First-principles data

Within DFT (r2SCAN), the (11-20) surface of HfTe (P-6m2) (9.2 Å film) is found to have a work function of 3.66 eV.

Within mTASK, vanadium at the Ge position in GeS2 (P42/nmc) (sublattice concentration 1/8) is found to have a net spin moment of the cell of 1 μB and a largest spin moment on one atom of 1.403 μB.

Within DFT-PBEsol, the (110) surface of BiSO3F (P21/m) (7.6 Å film) is found to have a mean distance to the nearest neighbour of 1.714 Å, a distance between the film's outermost nuclei of 7.715 Å and a shortest distance between two atoms of 1.513 Å.

Within hybrid DFT (HSE06), the (010) surface of CaBi2O4 (Fdd2) (6.0 Å film) is found to have an electron affinity of 2.43 eV.

Within hybrid DFT (HSE06), a (001)-oriented Ba3Si2As4 surface (C2/c) (9.7-Å-thick slab) is found to have a computed band gap of 1.38 eV.

Within hybrid DFT (HSE06), a (11-20)-oriented AgZnGa surface (P3m1) (5.8-Å-thick slab) (remark: doubtful) is found to have a work function of 4.00 eV.

Within HSE12s, a neutral B interstitial (B_i) in K2TiRuO6 (Fm-3m) (cell size N_atoms = 40) is found to have a density of states within about 0.4 eV of the Fermi level of 0.259 states/eV per atom.

Lu at the Bi position (LuBi) in rhombohedral Bi2Se3 (R-3m) (sublattice concentration 1/14) was studied in rVV10, where its substitution energy equals -3.32 eV.

Within r²SCAN+SOC, a neutral vacancy on the Mg sublattice (VMg) (site 3 of 3) in Sr2Mg4SnGe3 (P-4m2) (cell size N_atoms = 30) is found to have a density of states within about 0.4 eV of the Fermi level of 0.296 states/eV per atom.

Within BEEF-vdW, a (100)-oriented SnPtO4 surface (Cmmm) (9.8-Å-thick slab) is found to have a surface energy of 1.37 J/m².

Within HSEsol, LaInOSe2 (P4/nmm) is found to have a computed smallest direct gap of 1.833 eV.

Within hybrid DFT (HSE06), Na substituting for Zr in monoclinic ZrO2 (P21/c) (1 in 8) is found to have a lattice constant a of 5.264 Å, a lattice constant b of 5.193 Å, a lattice constant c of 5.328 Å, a mean distance from the doped site to its 7 nearest neighbours of 2.309 Å and a change in volume per atom of 1.938 %.

WTe2 (Pnma) was studied in HSE06+D3(BJ), where its computed band gap equals 0.00 eV. As measured, WTe2 (6-layer polytype, Pmn21) has a band gap of 0.03 eV (film, doped, 2 layers, 10 K, ARPES).

Within rev-vdW-DF2, ScTa4Fe5 (P4/mmm) is found to have a net magnetic moment of 0.28 μB per atom.

Within DFT-PBEsol, As at the N position (AsN) (site 6 of 7) in Hf2Ti2Cr3N7 (R3m) (As doping level: 14.3%) is found to have a density of states within about 0.4 eV of the Fermi level of 0.428 states/eV per atom, a spin polarisation near the Fermi level of -11.10 %, a net spin moment of the cell of 4.861 μB and a largest spin moment on one atom of 2.115 μB.

Within r²SCAN+SOC, a neutral Au-on-Na antisite (6-fold site) in Na2AuSn3 (P63/mmc) (24-atom cell, from the pure elements) (remark: doubtful: it includes the strain energy of another functional's geometry) is found to have a formation energy of 1.63 eV.

Within hybrid DFT (HSE06), the (11-20) surface of V4AlC2P (P-6m2) (5.9 Å film) is found to have a computed band gap of 0.00 eV.

Ge at the Ga position (GeGa) (site 5 of 5) in Ga5AlAsSb5 (Pm) (sublattice concentration 1/20) was studied in PET-OMat-S+D3(BJ) (machine-learned potential), where its substitution energy equals 0.85 eV.

Within DFT-PBEsol, a (010)-oriented MgZn6Ga2 surface (Immm) (7.4-Å-thick slab) is found to have a surface energy of 0.86 J/m².

Within DFT (LDA), ScOCl (Pmmn) (remark: doubtful: it includes the strain energy of another functional's geometry) is found to have a formation energy of -3.27 eV per atom. When it is measured, the formation enthalpy is -957.3 kJ/mol (298 K).

SnZn3S4 (P-43m) was studied in DFT-PBEsol (remark: doubtful: the cell is unstable against strain in DFT), where its elastic constant C11 equals 77.78 GPa, its elastic constant C12 equals 55.68 GPa and its elastic constant C44 equals -19.60 GPa.

Within DFT-PBEsol, Ba2LiAg3In3Ge (P-4m2) (remark: doubtful: the cell and its end members may not have kept one structure) is found to have an energy of mixing from Ba2LiAg3In4 and Ba2LiAg3Ge4 in the P-4m2 structure of 27.88 meV/atom.

Within r²SCAN+rVV10+SOC, a neutral Mg vacancy (next to 12 Mg) in Mg14ZrNi (P-6m2) (32-atom cell) is found to have a density of states within about 0.4 eV of the Fermi level of 0.513 states/eV per atom.

a (110)-oriented CaZn surface (Pm-3m) (20.4-Å-thick slab) was studied in rev-vdW-DF2, where its density of states within about 0.2 eV of the Fermi level equals 0.727 states/eV per atom.